{"compound": "SrRu2O6", "space_group": "P-31m, trigonal", "system": "(11-20) surface plane, d_slab = 10.5 Å", "method": "HSEsol", "remark": "doubtful: the run may have ended in a false, metastable or unconverged electronic or spin state", "theoretical VBM–CBM gap [eV]": 0.00, "experiment": "bulk SrRu2O6 (P-31m): band gap 0.4 eV (single crystal, 10 K, Ru L3 RIXS)"}
{"compound": "β-BaZrF6", "system": "(110) surface plane, d_slab = 9.5 Å", "method": "HSE03", "EA [eV]": 1.43}
{"compound": "brownmillerite-type Ca2Al2O5", "system": "Nb atom occupying a Ca lattice site (Nb_Ca), site fraction 1/8", "method": "GGA-PBEsol", "ΔE_sub [eV]": 5.56}
{"compound": "Ca4As7P", "space_group": "Cm, monoclinic", "method": "r2SCAN+rVV10", "remark": "doubtful: it includes the strain energy of another functional's geometry", "ΔE_mix vs. P21/m CaAs2 and P21/m CaP2 [meV per atom]": 6.270}
{"compound": "Pb5S2Se3", "space_group": "Immm, orthorhombic", "system": "(001) surface plane, d_slab = 10.6 Å", "method": "r2SCAN meta-GGA", "VBM depth below vacuum [eV]": 4.37}
{"compound": "Sc2SbBi", "space_group": "Pbcm, orthorhombic", "system": "(010) surface plane, d_slab = 7.2 Å", "method": "r2SCAN meta-GGA", "theoretical VBM–CBM gap [eV]": 0.00}
{"compound": "LaPd8Cu4", "space_group": "C2/m, monoclinic", "system": "Cd atom occupying a Pd lattice site (Cd_Pd) (12-fold site), site fraction 1/16", "method": "optPBE-vdW", "electronic density of states near the Fermi level (within about 0.4 eV) [states/eV per atom]": 0.505}
{"compound": "SrLaAsS", "space_group": "R3m, rhombohedral", "system": "neutral missing La atom (v_La), relative to the pure elements, supercell of 28 atoms", "method": "SevenNet-0+D3(BJ) (machine-learned potential)", "energy of formation [eV]": 5.75}
{"compound": "LaCoC", "space_group": "P4_2/mmc, tetragonal", "system": "Zr atom occupying a La lattice site (Zr_La), site fraction 1/8", "method": "GGA-PBEsol", "ΔE_sub [eV]": -0.35}
{"compound": "InSbSe2", "space_group": "R-3m, rhombohedral", "system": "(11-20) surface plane, d_slab = 10.4 Å", "method": "r2SCAN+rVV10+SOC", "workfunction [eV]": 4.16}
{"compound": "MgSc5Pt4", "space_group": "P4/mmm, tetragonal", "system": "(101) surface plane, d_slab = 9.8 Å", "method": "mBEEF", "remark": "doubtful: it includes the strain energy of another functional's geometry", "surface energy γ [J/m²]": 1.68}
{"compound": "YBiO2I2", "space_group": "P4mm", "method": "r2SCAN+D3(BJ)", "formation energy [eV atom⁻¹]": -2.18}
{"compound": "Y3InO", "space_group": "P6_3/mmc, hexagonal", "method": "TM", "electronic density of states near the Fermi level (within about 0.4 eV) [states/eV per atom]": 0.833}
{"compound": "V3PtN", "space_group": "C2/m, monoclinic", "system": "(110) surface plane, d_slab = 10.6 Å", "method": "GGA-PBEsol", "surface energy γ [J/m²]": 2.95}
{"compound": "Au2InSn", "system": "(100)-oriented film, film thickness ca. 8 Å, Miller–Bravais indices {11-20} in the underlying hexagonal lattice", "method": "r2SCAN meta-GGA", "workfunction [eV]": 4.45}
{"compound": "Mg2Pt4Pd2B", "system": "(101)-oriented film, ≈9-Å-thick layer, film plane {111} in the underlying cubic frame, outermost Mg exchanged for Cd", "method": "GGA-PBEsol", "remark": "doubtful", "electronic density of states near the Fermi level (within about 0.2 eV) [states/eV per atom]": 0.562}
{"compound": "Sc2ZnN", "space_group": "Cmcm, orthorhombic", "system": "(001) surface plane, d_slab = 8.8 Å", "method": "GAM", "workfunction [eV]": 3.38}
{"compound": "CaPd2NiGa4", "space_group": "R-3m, rhombohedral", "system": "(10-10) surface plane, d_slab = 6.0 Å", "method": "HISS", "workfunction [eV]": 4.18}
{"compound": "Cs2LiMnO4", "space_group": "Cmc2_1, orthorhombic", "system": "Fe atom occupying a Mn lattice site (Fe_Mn), site fraction 1/4", "method": "r2SCAN+rVV10", "theoretical largest spacing between adjacent energy levels near the Fermi level [eV]": 0.948, "theoretical highest occupied to lowest unoccupied eigenvalue gap [eV]": 0.948}
{"compound": "CoNi5", "space_group": "Cmmm, orthorhombic", "system": "(010) surface plane, d_slab = 10.4 Å", "method": "HSEsol", "remark": "doubtful: the run may have ended in a false, metastable or unconverged electronic or spin state", "net spin moment [μB/atom]": 0.98}
{"compound": "TiAuZn2", "space_group": "Fm-3m, cubic", "system": "(110) surface plane, d_slab = 8.7 Å", "method": "PET-OMAD-S (machine-learned potential)", "surface energy γ [J/m²]": 1.38}
{"compound": "SrAuAs", "space_group": "P6_3/mmc, hexagonal", "system": "neutral interstitial Cu atom (Cu_i), simulation box of 24 atoms", "method": "HSE06 hybrid DFT", "theoretical highest occupied to lowest unoccupied eigenvalue gap [eV]": 0.000}
{"compound": "TiFe2In", "space_group": "P4/mmm, tetragonal", "system": "(110) surface plane, d_slab = 6.4 Å", "method": "GGA-PBEsol", "remark": "doubtful", "net spin moment [μB/atom]": 0.70}
{"compound": "V2ZnN", "space_group": "R-3m, rhombohedral", "system": "neutral antisite vanadium on the Zn sublattice, simulation box of 28 atoms", "method": "r2SCAN+D3(BJ)", "electronic density of states near the Fermi level (within about 0.4 eV) [states/eV per atom]": 0.584}